{"compound": "Co₄AsP₃SeS₃", "space_group": "R3", "method": "PET-OMat-S (machine-learned potential)", "compression modulus [GPa]": 138}
{"compound": "CuRh2Zn", "space_group": "I-4m2", "method": "DFT-PBEsol", "Debye temperature from elastic constants [K]": 351.2}
{"compound": "Ti₃Al", "space_group": "Pm3̄m", "system": "on the lattice of Ti3In", "method": "DFT (LDA)", "calculated VBM–CBM gap [eV]": 0.00, "experiment": "unstrained Ti3Al (P63/mmc): band gap 0 eV (metallic, no gap)"}
{"compound": "Be₂HgZnSe₄", "space_group": "Cm", "system": "+1.8% shear strain between [100] and [010]", "method": "DFT-r2SCAN", "ε_s": 11.3}
{"compound": "SrSnP₂O₈", "space_group": "C2/m", "method": "r2SCAN+D3(BJ)-ATM", "formation energy from the elements [eV/atom]": -2.61}
{"compound": "Mn₂RhB₂", "space_group": "Cmmm", "system": "+1.5% shear strain between [010] and [001]", "method": "HSE12s", "remark": "doubtful", "strain energy per atom [meV/atom]": 0.958, "shearing stress [GPa]": 1.827}
{"compound": "Lu₂SiO₅", "space_group": "I4₁/amd", "method": "HISS+SOC", "calculated VBM–CBM gap [eV]": 5.84, "experiment": "Lu2SiO5 (C2/c): optical gap 6.6 eV (8 K)"}
{"compound": "Sr₂Al₂Si₂P₅N", "space_group": "P1", "method": "TPSS", "remark": "doubtful: it includes the strain energy of another functional's geometry", "formation energy from the elements [eV/atom]": -0.74}
{"compound": "In3AlPAs3", "space_group": "R3m", "system": "+3% uniaxial strain along [1-100]", "method": "DFT-HSE06", "calculated VBM–CBM gap [eV]": 0.86}
{"compound": "CdZnGeO₄", "space_group": "Imma", "system": "on the lattice of CdZnSnO4", "method": "optB88-vdW", "calculated lowest direct band-gap energy E_dir [eV]": 0.259}
{"compound": "SrTe", "space_group": "R3m", "method": "PBE0", "calculated VBM–CBM gap [eV]": 3.23, "experiment": "SrTe (Fm-3m): smallest direct gap 3.6 eV (optical spectroscopy)"}
{"compound": "Sc4NiCu3", "space_group": "P4/mmm", "method": "r2SCAN+rVV10", "volume per atom [Å3/atom]": 16.4}
{"compound": "Sn₃TeSeI₂", "space_group": "Cm", "method": "PET-OMAD-S (machine-learned potential)", "compression modulus [GPa]": 17}
{"compound": "montroydite (HgO)", "space_group": "Pnma", "system": "-1% biaxial strain in the (001) plane", "method": "EV93", "calculated VBM–CBM gap [eV]": 1.56, "experiment": "unstrained HgO (Pnma): band gap 2.21 eV (300 K)"}
{"compound": "NbVCl₆", "space_group": "I4/mmm", "method": "DFT-PBEsol", "remark": "not the ground state", "density of states within about 0.4 eV of the Fermi energy [states/eV per atom]": 0.609, "highest phonon frequency at q = 0 for the cell used in the calculation [cm-1]": 371.4}
{"compound": "ZrRh₂Pd", "space_group": "P4/mmm", "system": "on the lattice of TiRh2Pd", "method": "WC", "density of states within about 0.2 eV of the Fermi energy [states/eV per atom]": 0.804, "average band velocity magnitude at E_F [10⁵ m/s]": 4.236}